YNiSi3 (space group Cmmm, orthorhombic) by B3LYP => θ_D 548 K; vs experiment: Debye temperature = 466 K (orthorhombic Cmmm, single crystal, calorimetric, thermal relaxation calorimetry)
tiemannite (HgSe) by B3LYP => θ_D 154 K; vs experiment: Debye temperature = 153 K (sphalerite, 0 K)
MnGa4 (space group Im-3m) by HSE => θ_D 374 K; vs experiment: Debye temperature = 389 K (cubic PtHg4 type, calorimetric, relaxation calorimetry)
yttrium gallium garnet (Y3Ga5O12) by HSE => θ_D 580 K; vs experiment: Debye temperature = 584 K (garnet, single crystal, from elastic constants, from measured elastic constants, Brillouin scattering)
hexagonal close-packed Os by HSE06+D3 => θ_D 519 K; vs experiment: Debye temperature = 500 K (low-temperature value)
YLF (LiYF4) by r2SCAN0 => θ_D 436 K
zinc-blende AlP (space group F-43m, cubic) by PBE0 => θ_D 566 K; vs experiment: Debye temperature = 687 K (300 K)
Ba2BiFeS5 (space group Pnma, orthorhombic) by PBE0 => θ_D 219 K
double perovskite Ba2NiWO6 by PBE0 => θ_D 439 K
rock-salt AgCl by r2SCAN0 => θ_D 159 K; vs experiment: Debye temperature = 183 K
rhombohedral B4C (space group R-3m) by r2SCAN0 => θ_D 1500 K; vs experiment: Debye temperature = 1300 K (rhombohedral)
Li2Pd3B (space group P4332, cubic) by B3LYP => θ_D 265 K; vs experiment: Debye temperature = 228 K (calorimetric, specific heat)
AuCu3-type YbIn3 by PBE0 => θ_D 210 K
ZnWO4 (space group P2/c, monoclinic) by r2SCAN0 => θ_D 410 K
hcp Cd by HSE06+D3 => θ_D 239 K; vs experiment: Debye temperature = 168 K (calorimetric, heat capacity Debye fit)
orthorhombic Sb2Se3 by r2SCANh => θ_D 149 K; vs experiment: Debye temperature = 240 K (80 K)
Ba2Cu3O4Cl2 (space group I4/mmm, tetragonal) by r2SCANh => θ_D 303 K
BaMn2P2 (space group I4/mmm, tetragonal) by B3LYP => θ_D 281 K; vs experiment: Debye temperature = 348 K (ThCr2Si2-type tetragonal, single crystal, calorimetric, low-temperature heat capacity)
PdPb2 (space group I4/mcm) by HSE => θ_D 149 K; vs experiment: Debye temperature = 147 K (single crystal, calorimetric, normal-state low-temperature specific heat)
rock-salt KI by r2SCANh => θ_D 137 K; vs experiment: Debye temperature = 130.8 K (NaCl structure, 0 K, from elastic constants, low-temperature limit)
AlB2-type TaB2 (space group P6/mmm, hexagonal) by r2SCANh => θ_D 662 K; vs experiment: Debye temperature = 545 K
Heusler Ni2NbSn by r2SCAN0 => θ_D 367 K; vs experiment: Debye temperature = 208 K (Heusler)